Formula, Symmetry, System, Method, Remark, Calculated band gap [eV], experiment
InGa6As4Sb3, Cm, -, B1WC, -, 0.3, -
Li4CuNBrCl, Imm2, -, evGW@r²SCAN, -, 2.9, -
Cs4AuBr3, Cmmm, -, r²SCAN+D4, -, 3.7, -
BaAl2B2O7, R32, -, HSE, -, 4.2, optical gap 6.19 eV
Mo2GeN, P63/mmc, -, HSE03+SOC, -, 0.0, -
LiIO3 (lithium iodate), P63, -, HSE, -, 5.2, band gap 4.43 eV (experimental indirect gap at room temperature)
KNaO, P4/nmm, -, rVV10, -, 2.1, -
V3Mn6Al2Ga, Immm, -, r²SCAN+rVV10, doubtful, 0.0, -
Pb2SiS4 (lead thiosilicate), P21/m, -, MVS, -, 2.4, -
GaAl2Sb3, P3m1, 4 GPa, RS-DDH, -, 1.3, -
Ta3Mo3Al2C4, P3m1, -, GGA-PBEsol, -, 0.0, -
BaAgI2Br, C2, -, HSE, -, 3.9, -